DFT results

Q: What does DFT-r2SCAN give for CoSc2 [I4/mcm]?
A: The atomic volume is 18.5 Å³/atom.
As measured, it has a volume of 19.04 Å³/atom (diffraction).

Q: What does DFT-PBEsol give for Au2CuNb3Zn6 [Cmmm]?
A: The atomic volume is 15.0 Å³/atom.

Task: estimate the mBEEF result for BeS2Zn [P-4m2].
Answer: conduction-band effective mass 0.45 m₀

Task: estimate the HSE06+D3(BJ) result for SSe5Ti2Zr [Cm].
Answer: formation enthalpy -1.40 eV per atom

Q: What does DFT-PBEsol give for AsIRa2 [R-3m]?
A: The atomic volume is 43.9 Å³/atom.

Task: estimate the DFT-r2SCAN result for Cd2MgS2Se [I-4m2].
Answer: a-axis lattice constant 4.177 Å, c 17.55 Å, ρ_calc 4.255 g/cc and mean nearest-neighbour (NN) spacing 2.522 Å

Task: estimate the DFT-r2SCAN result for wurtzite-stannite Ag2S4SiZn (+2% biaxial strain in the (001) plane, other dimensions held) (remark: without LO-TO splitting).
Answer: highest phonon wavenumber at q = 0 (without LO–TO splitting) 510 cm⁻¹

Task: estimate the DFT-HSE06 result for GaMgZn [F-43m].
Answer: electronic DOS in a window of about ±0.2 eV centered on the Fermi energy 0.291 states/eV per atom, average band velocity magnitude at EF 11.73 10⁵ m/s, isotropic shear modulus μ (Hill approximation) 26.20 GPa, polycrystalline Young's modulus (Hill) 67.34 GPa, elastic stiffness c11 78.91 GPa and elastic stiffness c12 38.85 GPa

Q: What does DFT-r2SCAN give for CuNaSe [Cmcm] (at 8 GPa)?
A: The atomic volume is 17.8 Å³/atom.
Measurements on CuNaSe (P4/nmm) at ambient pressure find a volume of 19.11 Å³/atom (diffraction).

Q: What does optB88-vdW give for Pb7Se5Te2 [R-3m] (remark: doubtful: it includes the strain energy of another functional's geometry)?
A: The formation enthalpy is -0.55 eV per atom.

Task: estimate the RPA@PBEsol result for Au2HfPd3 [Cmmm] (remark: doubtful: it includes the strain energy of another functional's geometry).
Answer: formation enthalpy -0.60 eV per atom

Task: estimate the DFT-PBEsol result for GaLiO4Zn2 [I-42m].
Answer: hole effective mass (harmonic mean over directions) 0.776 m₀, isotropic shear modulus μ (Hill approximation) 41.75 GPa, polycrystalline Young's modulus (Hill) 111.9 GPa, elastic stiffness c11 140.7 GPa and elastic stiffness c12 98.02 GPa